{"formula": "AgBiGe2P4", "sg": "I-4", "case": "+2% biaxial strain in the (001) plane", "xc": "DFT (PBE)", "D(E) averaged from about 0.2 eV below to about 0.2 eV above E_F [states/eV per atom]": 0.148, "strain energy per atom [meV/atom]": 3.221, "average in-plane stress (σ_xx + σ_yy)/2 (tensile > 0) [GPa]": 1.044}
{"formula": "rhombohedral In2NSb", "sg": "R3m, no. 160", "case": "+0.75% uniaxial strain along [11-20]", "xc": "DFT (PBE)", "D(E) averaged from about 0.2 eV below to about 0.2 eV above E_F [states/eV per atom]": 0.312}
{"formula": "hexagonal LuNi5", "sg": "P6/mmm, no. 191", "case": "+1.2% biaxial strain in the (11-20) plane", "xc": "DFT (PBEsol)", "D(E) averaged from about 0.2 eV below to about 0.2 eV above E_F [states/eV per atom]": 1.049, "spin polarization P close to the Fermi level [%]": -22.55, "highest spin moment of any atom [Bohr magnetons]": 0.332, "strain energy per atom [meV/atom]": 3.499, "average in-plane stress (σ_xx + σ_yy)/2 (tensile > 0) [GPa]": 3.689}
{"formula": "Ni2MnGa", "sg": "Fm-3m", "case": "+4.5% biaxial strain in the (111) plane", "experimental value": "unstrained Ni2MnGa (L2_1, Fm-3m): ordered moment 2.74 μB (for Mn, extrapolated to 0 K, polarised neutron scattering)", "xc": "DFT (PBE)", "D(E) averaged from about 0.2 eV below to about 0.2 eV above E_F [states/eV per atom]": 0.702, "Fermi-surface average of v_F [10⁵ m/s]": 4.238, "spin polarization P close to the Fermi level [%]": -37.55, "highest spin moment of any atom [Bohr magnetons]": 3.755}
{"formula": "alpha-zirconium", "sg": "P63/mmc, no. 194", "experimental value": "shear modulus 36 GPa (α (hcp)), Young's modulus 96 GPa (hcp), C11 143.68 GPa (hcp, single crystal, 298 K), C12 72.8 GPa (single crystal, ultrasonic), C13 65.88 GPa (hcp, single crystal, 298 K)", "xc": "DFT (PBEsol)", "D(E) averaged from about 0.2 eV below to about 0.2 eV above E_F [states/eV per atom]": 1.020, "shear modulus (VRH average) [GPa]": 31.69, "VRH Young's modulus [GPa]": 85.88, "C11 [GPa]": 144.8, "C12 [GPa]": 70.86, "C13 [GPa]": 71.92}
{"formula": "tetragonal RhTa2", "sg": "I4/mcm, no. 140", "case": "on the lattice of Zr2Rh", "xc": "BLYP", "D(E) averaged from about 0.2 eV below to about 0.2 eV above E_F [states/eV per atom]": 1.088}
{"formula": "rhombohedral AlAsInN", "sg": "R3m, no. 160", "case": "on the lattice of InGaNAs", "xc": "DFT (PBE)", "D(E) averaged from about 0.2 eV below to about 0.2 eV above E_F [states/eV per atom]": 0.307}
{"formula": "VSn2", "sg": "P6422", "case": "+1.2% uniaxial strain along [0001]", "xc": "PW91", "D(E) averaged from about 0.2 eV below to about 0.2 eV above E_F [states/eV per atom]": 0.699, "spin polarization P close to the Fermi level [%]": 29.72, "highest spin moment of any atom [Bohr magnetons]": 0.612}
{"formula": "rhombohedral Cr2KO3Rb", "sg": "R-3m, no. 166", "case": "at 3 GPa", "xc": "r2SCAN meta-GGA", "D(E) averaged from about 0.2 eV below to about 0.2 eV above E_F [states/eV per atom]": 0.374, "spin polarization P close to the Fermi level [%]": 70.45, "highest spin moment of any atom [Bohr magnetons]": 2.561}
{"formula": "D022 Ga3Ta", "case": "-1% biaxial strain in the (001) plane", "xc": "DFT (PBE)", "D(E) averaged from about 0.2 eV below to about 0.2 eV above E_F [states/eV per atom]": 0.189, "strain energy per atom [meV/atom]": 2.862, "average in-plane stress (σ_xx + σ_yy)/2 (tensile > 0) [GPa]": -3.067}
{"formula": "orthorhombic CN4Ti4V", "sg": "Immm, no. 71", "case": "-1.5% biaxial strain in the (001) plane, other dimensions held", "xc": "LAK", "D(E) averaged from about 0.2 eV below to about 0.2 eV above E_F [states/eV per atom]": 0.426}
{"formula": "rhombohedral Ca2Hg3Sn", "sg": "R-3m, no. 166", "case": "on the lattice of Ca2Hg3Ge", "xc": "PBE+D3(BJ)", "remark": "doubtful: the k-mesh, or the interpolation on it, may be too coarse", "D(E) averaged from about 0.2 eV below to about 0.2 eV above E_F [states/eV per atom]": 0.472}
{"formula": "cubic Hf3Sn", "sg": "Fm-3m, no. 225", "xc": "DFT (PBEsol)", "D(E) averaged from about 0.2 eV below to about 0.2 eV above E_F [states/eV per atom]": 1.563, "Fermi-surface average of v_F [10⁵ m/s]": 2.140}
{"formula": "NiSi2", "sg": "Fm-3m", "case": "+2% uniaxial strain along [111]", "xc": "DFT (PBEsol)", "D(E) averaged from about 0.2 eV below to about 0.2 eV above E_F [states/eV per atom]": 0.302, "Fermi-surface average of v_F [10⁵ m/s]": 6.436, "strain energy per atom [meV/atom]": 3.317, "stress along the uniaxial loading direction (positive for tension) [GPa]": 4.031}
{"formula": "tetragonal AgBi2In2", "sg": "I4mm, no. 107", "case": "on the lattice of CuIn2Bi2", "xc": "PBE+D3(BJ)", "D(E) averaged from about 0.2 eV below to about 0.2 eV above E_F [states/eV per atom]": 0.506}
{"formula": "tetragonal NiW", "sg": "P4/mmm, no. 123", "xc": "r2SCAN+rVV10", "D(E) averaged from about 0.2 eV below to about 0.2 eV above E_F [states/eV per atom]": 0.833, "Fermi-surface average of v_F [10⁵ m/s]": 4.390}